First-principles data

Al6 Ir1 Ni1 Rh3 Ru1 in No. 69 by SevenNet-l3i5 (machine-learned potential) -> volume 13.4 Å³/atom
H1 I1 Li2 O1 in No. 62 by GGA-PBE -> volume 19.6 Å³/atom; vs experiment: volume 19.12 Å³/atom (diffraction)
Ge1 O4 Si1 in No. 4 by GGA-PBEsol -> volume 14.6 Å³/atom
Hg1 Li2 Na1 in No. 225 by r²SCAN -> volume 19.9 Å³/atom
Fe3NiB4 in Pmn21 by MACE-MPA-0 (machine-learned potential) -> volume 7.8 Å³/atom
As1 Ga3 P1 Sb1 in No. 156 by PET-OMat-S (machine-learned potential) -> volume 24.8 Å³/atom
Nb1 O8 Ta1 Y2 in No. 1 by r²SCAN+rVV10 -> volume 11.8 Å³/atom
In3 N4 Zr1 in No. 221 by PET-MAD-S 1.6 (machine-learned potential) -> volume 12.6 Å³/atom
SnBiSbTe4 in R3m by rev-vdW-DF2 -> volume 33.3 Å³/atom
KTlO in C2/m by r²SCAN -> volume 23.5 Å³/atom; vs experiment: volume 23.41 Å³/atom (diffraction)
Al1 As1 Ga3 In1 P4 in No. 8 by r²SCAN -> volume 21.7 Å³/atom
S1 Se1 Ta1 in No. 156 by PBE+D3(BJ) -> volume 19.8 Å³/atom
Br2 Cl2 Ti1 in No. 3 by vdW-DF-cx -> volume 27.0 Å³/atom
C1 N1 Nb1 V1 in No. 156 by GGA-PBEsol -> volume 9.9 Å³/atom
Al1 B1 N2 in No. 8 by PET-OMat-S (machine-learned potential) -> volume 9.1 Å³/atom
In2 Se1 Te1 in No. 160 by rev-vdW-DF2 -> volume 33.6 Å³/atom